First-principles data

r2SCAN+U predicts that ilmenite-type MnVO3 (space group P-1) (at 600 K) has a phononic part of the thermal conductivity for heat flow along the crystallographic a axis of 4.4 W/mK, a lattice thermal conductivity κl in the b direction of 4.3 W/mK and a κ_lat (c axis) of 3.8 W/mK.
r2SCAN meta-GGA predicts that Ag1 La1 O1 Te1 (space group P4/nmm) (at 300 K) has a phononic part of the thermal conductivity for heat flow along the crystallographic a axis of 1.7 W/mK, a lattice thermal conductivity κl in the b direction of 1.7 W/mK and a κ_lat (c axis) of 0.68 W/mK.
r2SCAN+rVV10 predicts that Cr1 P1 S3 Se1 (space group C2/m) (at 300 K) has a lattice thermal conductivity κL of 8.2 W/mK, a lattice contribution to thermal conductivity in the isotopically pure limit of 8.3 W/mK, a polycrystalline lattice thermal conductivity (100 nm grain size) of 4.5 W/mK, a lattice thermal diffusivity of 4.9 mm²/s, a constant-volume heat capacity of 1.67 MJ/(m³ K) and a mode-heat-capacity-weighted average anharmonic linewidth as a percentage of frequency of 0.67.
r2SCAN meta-GGA gives Ba2Hf3O8 (space group C2/m) (at 300 K) a phononic part of the thermal conductivity for heat flow along the crystallographic a axis of 4.1 W/mK, a lattice thermal conductivity κl in the b direction of 5.6 W/mK and a κ_lat (c axis) of 6.9 W/mK.
In experiments on ZnP2 (P41212), the thermal conductivity is 14 W/(m K) (single crystal, 300 K). r2SCAN meta-GGA predicts that zinc diphosphide (space group Pna2_1) (at 300 K) has a phononic part of the thermal conductivity for heat flow along the crystallographic a axis of 20 W/mK, a lattice thermal conductivity κl in the b direction of 20 W/mK and a κ_lat (c axis) of 22 W/mK.
r2SCAN+U predicts that Sr2FeAl3O8 (space group P21) (at 600 K) has a lattice thermal conductivity κL of 1.5 W/mK, a lattice contribution to thermal conductivity in the isotopically pure limit of 1.5 W/mK, a polycrystalline lattice thermal conductivity (100 nm grain size) of 1.4 W/mK, a lattice thermal diffusivity of 0.57 mm²/s, a constant-volume heat capacity of 2.67 MJ/(m³ K) and a mode-heat-capacity-weighted average anharmonic linewidth as a percentage of frequency of 5.4.
r2SCAN meta-GGA predicts that Au1 Gd3 O6 (space group P-1) (at 300 K) has a lattice thermal conductivity κL of 6.3 W/mK, a lattice contribution to thermal conductivity in the isotopically pure limit of 6.3 W/mK, a polycrystalline lattice thermal conductivity (100 nm grain size) of 3.4 W/mK, a lattice thermal diffusivity of 2.6 mm²/s, a constant-volume heat capacity of 2.40 MJ/(m³ K) and a mode-heat-capacity-weighted average anharmonic linewidth as a percentage of frequency of 3.5.
r2SCAN meta-GGA predicts that SiN2 (space group Pa-3) (at 300 K) has a lattice thermal conductivity κL of 220 W/mK, a lattice contribution to thermal conductivity in the isotopically pure limit of 230 W/mK, a polycrystalline lattice thermal conductivity (100 nm grain size) of 79 W/mK, a lattice thermal diffusivity of 81 mm²/s, a constant-volume heat capacity of 2.68 MJ/(m³ K) and a mode-heat-capacity-weighted average anharmonic linewidth as a percentage of frequency of 0.14.